Computed values

compound; symmetry; system; expt.; theory; remark; ω_max(Γ) [1/cm]
SnMoS2Se2; #187; under biaxial strain of +1% in the (0001) plane; -; LDA; without LO-TO splitting; 355
wurtzite ZnO; #186; -; highest zone-centre phonon = 551.7 cm⁻¹ (single crystal, 10 K, inelastic neutron scattering); LDA; without LO-TO splitting; 555
ordered MgS0.5Se0.5; #156; -; -; r²SCAN; without LO-TO splitting; 334
AgInAsI; R3m; -; -; LDA; without LO-TO splitting; 224
HfNbC2; P4/mmm; -; -; GGA-PBE; without LO-TO splitting; 618
Pb2CdTe3; #164; -; -; MACE-MPA-0 (machine-learned potential); without LO-TO splitting; 125
ε-FeSi; #198; uniaxial strain ∥ [111]: -0.8%; unstrained FeSi (cubic B20, P213): highest zone-centre phonon = 454 cm⁻¹ (single crystal, 4 K, far-infrared reflectivity); r²SCAN; without LO-TO splitting; 497
CoCuAl2; #123; at a pressure of 8 GPa; -; EAM (force field); without LO-TO splitting; 327
WMoSSe3; Cm; +1.8% shear strain between [010] and [100]; -; PBE+D3(BJ); without LO-TO splitting; 398
ordered Ge0.25Si0.75; #156; lattice fixed to that of SnSi3; Ge0.25Si0.75 (diamond-type random alloy, Fd-3m): highest zone-centre phonon = 502 cm⁻¹ (film, 300 K, Raman scattering); PET-MAD-S 1.6 (machine-learned potential); without LO-TO splitting; 436
tetragonal BaTiO3; #99; -; highest zone-centre phonon = 515 cm⁻¹ (single crystal, Raman); rigid-ion Morse (force field); "doubtful; without LO-TO splitting"; 644
ordered NiIn0.5Al0.5; #123; -; -; MACE-MPA-0 (machine-learned potential); without LO-TO splitting; 260
ScZrC2; #166; -; -; SevenNet-0 (machine-learned potential); without LO-TO splitting; 712
CdPbSTe; #160; -; -; PET-OMAD-S (machine-learned potential); without LO-TO splitting; 177
LaTiPb; P63/mmc; -; -; MACE-MPA-0 (machine-learned potential); without LO-TO splitting; 185
TiO; #225; -; -; PET-OMat-S (machine-learned potential); without LO-TO splitting; 462
WC-type CrC; -; under biaxial strain of -2% in the (0001) plane; -; MACE-MPA-0 (machine-learned potential); without LO-TO splitting; 440
PtAl3; #123; lattice fixed to that of CuAl3; -; PET-OMat-S (machine-learned potential); without LO-TO splitting; 331
ordered Ge0.125Si0.875; #8; at a pressure of 0.5 GPa; -; GFN1-xTB (tight binding); without LO-TO splitting; 447
MnFeCo6; #123; -; -; PET-OMat-S (machine-learned potential); without LO-TO splitting; 276
ordered Hf0.5Ti0.5WSi2; #6; -; -; PET-OMat-S (machine-learned potential); without LO-TO splitting; 434
RuSi2; Fm-3m; -; -; r²SCAN; without LO-TO splitting; 263
AgAsO3; R3m; -; -; GGA-PBE; "doubtful: it relaxed to a cell whose proportions differ from the given one's by over 8%; without LO-TO splitting"; 828
HfN; #225; lattice fixed to that of NbN; -; GGA-PBE; without LO-TO splitting; 541
beta-SiC; -; -; highest zone-centre phonon = 797.5 cm⁻¹ (3C (zinc blende), 292 K, FTIR reflectance); SevenNet-l3i5 (machine-learned potential); without LO-TO splitting; 694
ThTc2Si2; #139; +1.6% biaxial strain parallel to (001), zero out-of-plane strain; -; GGA-PBEsol; without LO-TO splitting; 373
TaS2; -; two-dimensional crystal, biaxially strained in plane by +4%; -; r²SCAN; without LO-TO splitting; 388
calcite-type FeBO3; -; -; -; MACE-MPA-0 (machine-learned potential); "not the ground state; without LO-TO splitting"; 1101
trigonal Se; #154; under biaxial strain of -2.4% in the (0001) plane; unstrained Se (trigonal, P3121): highest zone-centre phonon = 233 cm⁻¹ (vibrational spectroscopy); optB88-vdW; without LO-TO splitting; 188
SnMoS4; #187; -; -; PBE+D3(BJ); without LO-TO splitting; 426
Ni3Zn3GaBi; #38; -; -; PET-OMat-S (machine-learned potential); without LO-TO splitting; 239
Pb3Se2Te; #139; -; -; PET-OMat-S (machine-learned potential); without LO-TO splitting; 108